Simulation summary

PInO3 (Pnma); HSE; calculated band gap: 3.10 eV
Au7Zn2 (P-31m), fixed Au7Ni2 cell; HSE; calculated band gap: 0.00 eV
RbRhS2 (R-3m); r2SCANh; calculated band gap: 1.96 eV
SrCuAs (I41md), fixed BaCuAs cell; r²SCAN (remark: doubtful: so small a gap may close between the k-points); calculated band gap: 0.07 eV
BiSbTe3 (C2/m); rSCAN; calculated band gap: 0.00 eV
Mn3CoFe6Ni6 (I4mm), +1.5% uniaxial strain along [001]; r²SCAN; calculated band gap: 0.00 eV
BaPbAl4S8 (P422), +3% biaxial strain in the (100) plane, other dimensions held; HSE; calculated band gap: 3.92 eV
ScPb2TaO6 (P4/mbm), -1% uniaxial deformation along [100]; sX-LDA; calculated band gap: 2.36 eV
Ni3Sn (P63/mmc), -1% uniaxial deformation along [0001]; r²SCAN; calculated band gap: 0.00 eV; vs expt.: unstrained Ni3Sn (P63/mmc): band gap = 0 eV (metallic, no gap)
Ga4NP2As (P3m1), at a pressure of 7.5 GPa; MS1; calculated band gap: 0.00 eV
Sc2GaF9 (P-3m1), -3.6% uniaxial deformation along [0001], cell otherwise fixed; HSE; calculated band gap: 9.25 eV
D019 Fe3Ga (P63/mmc), -3% biaxial strain in the (0001) plane; r²SCAN; calculated band gap: 0.00 eV
21R-SiC (R3m), -2% uniaxial strain along [1-100]; GFN1-xTB (tight binding); calculated band gap: 2.02 eV; vs expt.: unstrained SiC (21R, R3m): band gap = 2.86 eV (4.2 K, indirect, exciton gap (exciton binding energy not added))
Ba4TiRu3O12 (R-3m), at a pressure of 7.5 GPa; DFT-LDA; calculated band gap: 0.00 eV
TiPtS2Se2 (P-3m1), -0.75% biaxial strain in the (11-20) plane; DFT-LDA; calculated band gap: 0.00 eV
Fe4Al3Ge (P4/mmm); HSE; calculated band gap: 0.00 eV
P4SO6 (P21/c), at 1 GPa; RS-DDH; calculated band gap: 5.47 eV
SbB3N4 (Cm); r²SCAN; calculated band gap: 0.00 eV
Cu2PdSn (R3m), at a pressure of 2.5 GPa; GGA-PBEsol; calculated band gap: 0.00 eV
carbon bisulfide (P-3m1); LAK; calculated band gap: 0.00 eV
Ag2InF5 (Cmcm); GW (G0W0@HSE06); calculated band gap: 4.53 eV
CoNi (Pmma), at a pressure of 10 GPa; HSE; calculated band gap: 0.00 eV
calcium selenite (P21/c), +1.5% equibiaxial strain in (010), other strain components zero; LAK; calculated band gap: 4.83 eV
Sc4RhCu2Pb (R-3m); PBEsol+DMFT; calculated band gap: 0.00 eV
BaY2O2 (I4/mmm); HSE; calculated band gap: 0.00 eV
tantalum(V) oxide (Pmmn), +1% uniaxial deformation along [100], cell otherwise fixed; HSE; calculated band gap: 3.53 eV; vs expt.: unstrained Ta2O5 (phase not stated): band gap = 4.0 eV
Nb5W4 (I4/mmm), -1.5% equibiaxial strain in (001), other strain components zero; GGA-PBEsol; calculated band gap: 0.00 eV
MgSnZn2O4 (P2/m); mBJ; calculated band gap: 0.87 eV
Ni3Ag6In2 (C2/m); DFT-LDA; calculated band gap: 0.00 eV
ordered Ba0.25Sr0.75O2 (Fmmm), -2% uniaxial deformation along [001]; HSE; calculated band gap: 4.21 eV
Mn2BiSb3 (Fmm2); HSE; calculated band gap: 0.00 eV
BaSrCuP2 (Cmc21), +2% biaxial strain in the (001) plane, other dimensions held; HSE; calculated band gap: 0.00 eV